{"compound": "Ga₂CuAsTe₂", "space_group": "I-4m2", "method": "r2SCAN meta-GGA", "frequency of the lowest Γ-point optical mode (negative values denote imaginary frequencies) [1/cm]": 54.32, "lattice thermal conductivity at 300 K, averaged over x, y and z [W/(m K)]": 13.45, "300 K lattice thermal conductivity (LTC) transverse to the c axis [W/(m K)]": 15.31, "isotopically pure lattice thermal conductivity κ_pure at 300 K, averaged over x, y and z [W/(m K)]": 13.85}
{"compound": "Al₄Ga₂N₅P", "space_group": "P3m1", "method": "PET-OMat-S (machine-learned potential)", "bulk modulus B [GPa]": 151}
{"compound": "MoCr7", "space_group": "I4/mmm", "system": "-2% biaxial strain in the (001) plane", "method": "r2SCAN meta-GGA", "lattice constant a [Å]": 3.987, "c-axis lattice parameter [Å]": 11.67, "crystal density [g/cm³]": 8.236, "average nearest-neighbor distance ⟨dNN⟩ [Å]": 2.454, "shortest Mo–neighbor distance in the first coordination shell [Å]": 2.496, "d_max from Mo to its first coordination shell [Å]": 2.496}
{"compound": "RbLiGa2S4", "space_group": "I-4", "system": "+3% biaxial strain in the (100) plane", "method": "DD-RSH-CAM", "theoretical Eg [eV]": 4.18}
{"compound": "CdAs₂", "space_group": "P-3m1", "method": "HSE06 hybrid DFT", "volume [Å³/atom]": 22.3}
{"compound": "BAl₄As₅", "space_group": "I-4", "method": "GGA-PBEsol", "CBM effective mass [m0]": 0.32}
{"compound": "Ti3Al", "space_group": "Fmmm", "method": "GGA-PBEsol", "volume [Å³/atom]": 16.2, "observed": "Ti3Al (P63/mmc): volume 16.72 Å³/atom (300 K, diffraction)"}
{"compound": "Sc₄P₃Se", "space_group": "Pm-3m", "system": "with the lattice vectors of Sc₄As₃Se", "method": "TPSS", "average DOS within approximately ±0.2 eV of the Fermi level [states/eV per atom]": 0.227}
{"compound": "InZnAgPd", "space_group": "F-43m", "method": "PBEsol+SOC", "average DOS within approximately ±0.2 eV of the Fermi level [states/eV per atom]": 0.286, "Fermi-surface average of vF [10⁵ m/s]": 12.23}
{"compound": "BaFeSO6", "space_group": "P312", "method": "r2SCAN meta-GGA", "frequency of the lowest Γ-point optical mode (negative values denote imaginary frequencies) [1/cm]": 98.53}
{"compound": "InLuS₂", "space_group": "P6₃/mmc", "method": "MACE-MPA-0 (machine-learned potential)", "volume [Å³/atom]": 24.9}
{"compound": "Au₂Zr₃Hf", "space_group": "P4mm", "method": "WC", "theoretical Eg [eV]": 0.00}
{"compound": "Pt₂CdZnMg₂O₈", "space_group": "Imm2", "system": "+1% uniaxial deformation along [010], cell otherwise fixed", "method": "r2SCAN meta-GGA", "εs": 10.0}
{"compound": "AlAgS₂", "space_group": "P3m1", "system": "applied [0001]–[11-20] shear of +1.12%", "method": "MACE-MPA-0 (machine-learned potential)", "elastic strain energy [meV per atom]": 0.144, "shear stress τ [GPa]": 0.224}
{"compound": "AlGa₂PAs₂", "space_group": "Imm2", "method": "r2SCAN meta-GGA", "CBM effective mass [m0]": 0.12}
{"compound": "Al₃CuTi", "space_group": "P3m1", "method": "PET-MAD-S 1.6 (machine-learned potential)", "frequency of the lowest Γ-point optical mode (negative values denote imaginary frequencies) [1/cm]": 148.3}
{"compound": "Na2LaScSeS3", "space_group": "Pm", "system": "+1% biaxial strain in the (010) plane", "method": "HSE06 hybrid DFT", "volume [Å³/atom]": 24.0}
{"compound": "InNaCs₂Br₆", "space_group": "Fm-3m", "method": "GGA-PBEsol", "theoretical Eg [eV]": 1.87}
{"compound": "K3CuAg2C6", "space_group": "C2/m", "method": "GGA-PBEsol", "remark": "doubtful: it relaxed to a cell whose proportions differ from the given one's by over 8%", "εs": 6.1}
{"compound": "Ag₄Ti₃Sc", "space_group": "I4mm", "system": "with the lattice vectors of Zr₃ScAg₄", "method": "rev-vdW-DF2", "average DOS within approximately ±0.2 eV of the Fermi level [states/eV per atom]": 0.795}
{"compound": "stannite-type SnZnCu₂Se₄", "system": "under uniaxial strain of -1.6% in the [110] direction", "method": "PET-OMAD-S (machine-learned potential)", "remark": "without LO-TO splitting", "ω_max(Γ) [1/cm]": 224, "observed": "unstrained SnZnCu2Se4 (I-4): highest zone-centre phonon 236 cm⁻¹ (powder, Raman)"}
{"compound": "PbCO2Cl", "space_group": "C2/m", "system": "-2% biaxial strain in the (010) plane", "method": "HSE06 hybrid DFT", "theoretical Eg [eV]": 4.26}
{"compound": "NiV", "space_group": "Cmmm", "method": "HSE06 hybrid DFT", "remark": "doubtful: it relaxed to a cell whose proportions differ from the given one's by over 8%", "average DOS within approximately ±0.2 eV of the Fermi level [states/eV per atom]": 0.650, "Fermi-surface average of vF [10⁵ m/s]": 3.450}
{"compound": "BaSnO3", "space_group": "R-3", "method": "DFT-LDA", "remark": "doubtful: it includes the strain energy of another functional's geometry", "formation enthalpy [eV/atom]": -2.45}
{"compound": "Al₃Ag₅", "space_group": "Cmmm", "method": "rVV10", "remark": "doubtful: it includes the strain energy of another functional's geometry", "formation enthalpy [eV/atom]": 0.00}
{"compound": "BiAuTe₂", "space_group": "R-3m", "system": "with the lattice vectors of InBiTe₂", "method": "PET-MAD-S 1.6 (machine-learned potential)", "frequency of the lowest Γ-point optical mode (negative values denote imaginary frequencies) [1/cm]": -46.10}
{"compound": "CsCP", "space_group": "R3m", "method": "PET-OMat-S (machine-learned potential)", "bulk modulus B [GPa]": 7}
{"compound": "Al₃InN₂As₂", "space_group": "P3m1", "method": "HSE12s", "c33 [GPa]": 222.1, "c44 [GPa]": 44.14, "νH": 0.312, "empirical Vickers hardness estimate [GPa]": 6.981, "polycrystalline longitudinal sound velocity [km/s]": 6.155, "polycrystalline transverse sound velocity [km/s]": 3.215}
{"compound": "In2GaAl2P5", "space_group": "R3m", "method": "GFN1-xTB (tight binding)", "frequency of the lowest Γ-point optical mode (negative values denote imaginary frequencies) [1/cm]": 37.81}
{"compound": "GaRbCs₂F₆", "space_group": "Fm-3m", "method": "GGA-PBEsol", "remark": "without LO-TO splitting", "ω_max(Γ) [1/cm]": 515}
{"compound": "CaBaLi₂As₂", "space_group": "P-3m1", "method": "GGA-PBEsol", "θD from elastic constants [K]": 327.8}
{"compound": "Sc₂Ge₂S₇", "space_group": "C2/m", "method": "MACE-MPA-0 (machine-learned potential)", "volume [Å³/atom]": 24.0}